Simulation summary

Compound & Space group & Case & Theory & Remark & Result & experimental value \\
\hline
chalcopyrite ZnSnAs$_2$ & - & molybdenum incorporated on the tin sublattice (MoSn), 1 out of 8 & Hartree-Fock & - & net magnetic moment of the simulation cell (spin only) 2 μB; highest spin moment of any atom 2.119 μB & - \\
Bi1 In1 N2 Ti4 & P$\bar{6}$m2 & neutral vacancy on the nitrogen sublattice (VN), 32-site supercell & mBEEF & - & mean density of states in a window of roughly ±0.4 eV centred on E$_F$ 0.680 states/eV per atom & - \\
MgSn3O4 & I4mm & sheet, 1 layer & r2SCAN & doubtful: differences from other cells or methods may come from unequal k-meshes, smearings or other settings & orientationally averaged effective hole mass (harmonic average) 2.663 m₀ & - \\
Bi1 La2 Rh2 & P4/mbm & - & HSE06 & doubtful & mean density of states in a window of roughly ±0.2 eV centred on E$_F$ 0.479 states/eV per atom & - \\
As2 Ca1 Ga2 O7 & R32 & - & HSE06 & - & computed max. energy gap near E$_F$ 5.326 eV; computed HOMO-LUMO gap 5.326 eV & - \\
Ga1 In3 S1 Se3 & - & tin incorporated on the gallium sublattice (SnGa) in a sheet, 1 out of 4 & HSE06 & - & work function 4.62 eV & - \\
InAl4N5 & I-4 & (100) surface, 14.2 Å film & HISS & - & computed smallest valence-to-conduction band gap at the same k-point 2.811 eV & Al0.8In0.2N (alloy, P63mc): band gap 4.44 eV (film, in the basal plane, 300 K, spectroscopic ellipsometry) \\
Ga1 Pd1 Y2 & P4/mmm & - & r2SCAN & - & mean density of states in a window of roughly ±0.4 eV centred on E$_F$ 0.544 states/eV per atom & - \\
Mn1 Ta4(100) slab & I4/m & film 10.8 angstroms in thickness & HSE06 & - & work function 3.97 eV & - \\
Al1 Co2 Si1(110) slab & P4/mmm & film 7.6 angstroms in thickness & SCAN+rVV10 & - & mean density of states in a window of roughly ±0.2 eV centred on E$_F$ 0.838 states/eV per atom & - \\
Cr1 Mn1 Rh6 & P4/mmm & - & PBEsol & - & mean density of states in a window of roughly ±0.4 eV centred on E$_F$ 0.982 states/eV per atom; near-E$_F$ spin polarization 31.86 %; highest spin moment of any atom 2.957 μB & - \\
Ag2 Ti1(10$\bar{1}$1) slab & P6/mmm & film 4.5 angstroms in thickness & HSE06 & doubtful: it includes the strain energy of another functional's geometry & surface energy per unit area 1.11 J m⁻² & - \\
Ti2V2Mn & I4/mmm & (110) surface, 4.3 Å film & PBEsol & - & mean density of states in a window of roughly ±0.2 eV centred on E$_F$ 1.388 states/eV per atom; near-E$_F$ spin polarization -3.79 %; highest spin moment of any atom 1.605 μB & - \\
Al4 Ge2 Mg2 Rh1 & C2/m & neutral vacancy on the aluminum sublattice (VAl), 36-site supercell & MS-PBEl & - & mean density of states in a window of roughly ±0.4 eV centred on E$_F$ 0.211 states/eV per atom & - \\
Li1 Nb1 O2 & P6$_3$/mmc & tin incorporated on the niobium sublattice (SnNb), 1 out of 8 & AM05 & doubtful: the moment doesn't fit the electron count, so bands are partly filled on this k-mesh & computed max. energy gap near E$_F$ 0.887 eV; computed HOMO-LUMO gap 0.000 eV & - \\
chalcopyrite CuInSe$_2$ & I$\bar{4}$2d & antimony incorporated on the indium sublattice (SbIn), 1 out of 8 & HSE06 & - & computed max. energy gap near E$_F$ 0.445 eV; computed HOMO-LUMO gap 0.445 eV & undoped CuInSe2 (chalcopyrite, I-42d): band gap 1.02 eV (approximate) \\
Bi1 Sn5 Y8 & I$\bar{4}$ & neutral vacancy on the yttrium sublattice (VY) (site 1 of 2), 28-site supercell & PBEsol & - & mean density of states in a window of roughly ±0.4 eV centred on E$_F$ 0.503 states/eV per atom & - \\
L12 Pt$_3$Sn & Pm$\bar{3}$m & scandium incorporated on the tin sublattice (ScSn), 1 out of 8 & OFR2 & - & mean density of states in a window of roughly ±0.4 eV centred on E$_F$ 0.378 states/eV per atom & - \\
Mo3 S6 Se2 Ta1 & P$\bar{6}$m2 & arsenic incorporated on the sulfur sublattice (AsS) (site 3 of 3), 1 out of 18 & rVV10 & - & ΔE$_{sub}$ 1.83 eV & - \\
Ca2 Mg1 O3(001) slab & Immm & film 4.9 angstroms in thickness & LDA & - & E$_{vac}$ − E$_{CBM}$ 1.99 eV & - \\
Au1 Cu2 In1 S4 & I$\bar{4}$2m & neutral vacancy on the copper sublattice (VCu), 32-site supercell & HSE06 & doubtful: the average over energy may be far from the value at the Fermi level itself, and can even change the other way & mean density of states in a window of roughly ±0.4 eV centred on E$_F$ 0.490 states/eV per atom & - \\
Mo1 Se1 Te1 & P6$_3$mc & neutral vacancy on the tellurium sublattice (VTe), vs. pure elements, 24 atoms/cell & rSCAN & doubtful: it includes the strain energy of another functional's geometry & defect formation energy 2.43 eV & - \\
α-rhombohedral B(10$\bar{1}$1) slab & - & film 12.0 angstroms in thickness & r²SCAN+D3(BJ) & doubtful: it includes the strain energy of another functional's geometry & surface energy per unit area 2.75 J m⁻² & - \\
B7 C1 Nb4 & P$\bar{6}$m2 & - & HSE06 & - & transverse wave speed c$_T$ in a polycrystalline solid 5.689 km s⁻¹; Debye temperature (elastic) 882.0 K & - \\
Nb3 Se4 & P6$_3$/m & arsenic incorporated on the niobium sublattice (AsNb), 1 out of 12 & N12 & - & mean density of states in a window of roughly ±0.4 eV centred on E$_F$ 0.472 states/eV per atom & - \\
Sc4 Y1 & I4/m & - & PET-OMAD-S (machine-learned potential) & - & atomic volume 24.9 A^3/atom & - \\
Ag1 Te2 Tl3 & P2$_1$/c & lead incorporated on the thallium sublattice (PbTl) (12-fold site), 1 out of 12 & HSE06 & - & computed max. energy gap near E$_F$ 0.901 eV; computed HOMO-LUMO gap 0.000 eV & - \\
In1 Rh5 Ta4 & P4/mmm & - & PBEsol & - & lowest Γ-point phonon frequency excluding acoustic modes (imaginary reported as negative) 45.62 1/cm & - \\
CuIn2Sb2 & P21/c & - & PBEsol & - & atomic volume 23.5 A^3/atom & - \\
Ba1 Hf2 O6 Pb1 & Amm2 & indium incorporated on the hafnium sublattice (InHf), 1 out of 6 & r²SCAN+rVV10 & - & net magnetic moment of the simulation cell (spin only) 1 μB; highest spin moment of any atom 0.098 μB & - \\
VAlO3 & P21/m & - & PBEsol+U & not the ground state & magnetic moment 0.40 μB/atom & - \\
Ti2CuAlPt & Amm2 & - & PET-OMat-S (machine-learned potential) & - & atomic volume 14.9 A^3/atom & - \\